1. Ga4P3Sb (space group Amm2), +1.5% uniaxial strain along [100]: LAK volume per atom 23 A^3/atom
2. wurtzite beryllium telluride, -0.75% axial strain in the [11-20] direction: PET-OMat-S (machine-learned potential) volume per atom 23 A^3/atom
3. AgAu<sub>4</sub>Al (space group #187): DFT-PBE volume per atom 18 A^3/atom
4. NiSnAs<sub>2</sub> (space group #160), -1% axial strain in the [11-20] direction: DFT-PBE volume per atom 23 A^3/atom
5. SnGeSe<sub>4</sub> (space group #164): PBE+D3(BJ) volume per atom 24 A^3/atom
6. WN2 (space group P-6m2), +1% uniaxial strain along [1-100]: DFT-PBEsol volume per atom 9 A^3/atom; vs measured: unstrained WN2 (R-3m): volume 13.18 Å³/atom (diffraction)
7. VBi<sub>4</sub>Al<sub>7</sub>O<sub>18</sub> (space group #3): PBE+U volume per atom 13 A^3/atom
8. Hf2MoCN2 (space group P3m1, trigonal): DFT-PBEsol volume per atom 11 A^3/atom
9. TiMo (space group #65), (001) biaxial strain, ε = -1%: AM05 volume per atom 15 A^3/atom
10. GaAlO<sub>3</sub> (space group #155), (0001) biaxial strain, ε = +0.5%: PET-OMAD-S (machine-learned potential) volume per atom 9 A^3/atom
11. Ba<sub>2</sub>ZnN<sub>2</sub> (space group #139), (100) biaxial strain, ε = -3%: DFT-PBEsol volume per atom 21 A^3/atom; vs measured: unstrained Ba2ZnN2 (I4/mmm): volume 22.51 Å³/atom (diffraction)
12. mullite-type Bi<sub>2</sub>Ga<sub>2</sub>Al<sub>2</sub>O<sub>9</sub>: DFT-PBEsol volume per atom 12 A^3/atom
13. TiW<sub>3</sub> (space group #40): DFT-PBE volume per atom 16 A^3/atom
14. ZnSiO<sub>3</sub> (zinc metasilicate) (space group #72), input structure in space group C2/c: DFT-PBEsol volume per atom 14 A^3/atom; vs measured: ZnSiO3 (C2/c): volume 11.05 Å³/atom (diffraction)
15. ZrMoP<sub>2</sub> (space group #44), +0.5% axial strain in the [001] direction: PBE+rVV10L volume per atom 16 A^3/atom
16. AlB<sub>5</sub>N<sub>6</sub> (space group #189), -1.5% axial strain in the [1-100] direction: DFT (LDA) volume per atom 9 A^3/atom
17. C15 HfZn2 (space group Fd-3m): RPBE volume per atom 17 A^3/atom; vs measured: volume 16.34 Å³/atom (diffraction)
18. Na<sub>6</sub>Cr<sub>2</sub>O<sub>7</sub> (space group #7): PBE+U volume per atom 15 A^3/atom
19. sphalerite-type cadmium selenide: Stillinger-Weber (force field) volume per atom 28 A^3/atom; vs measured: CdSe (P63mc): volume 28.05 Å³/atom (diffraction)
20. Cd<sub>2</sub>SSe (space group #156), ordered, space group P3m1, 33% unlike pairs: DFT-PBEsol volume per atom 26 A^3/atom
21. Zr2N (space group P42/mnm): PET-OMAD-S (machine-learned potential) volume per atom 16 A^3/atom
22. GeBi<sub>4</sub>Te<sub>7</sub> (space group #164), under an applied pressure of 2 GPa: DFT (LDA) volume per atom 30 A^3/atom
23. VO<sub>2</sub> (vanadium dioxide) (space group #26), under an applied pressure of 3 GPa: DFT-PBE (remark: not the ground state; doubtful: the cells may differ in a second way, such as a distortion that only some of them made, so their differences needn't come from the stated change) volume per atom 11 A^3/atom; vs measured: VO2 (P21/c) at ambient pressure: volume 9.79 Å³/atom (diffraction)
24. B2 YZn (space group #221): DFT (r2SCAN) volume per atom 23 A^3/atom; vs measured: volume 22.56 Å³/atom (diffraction)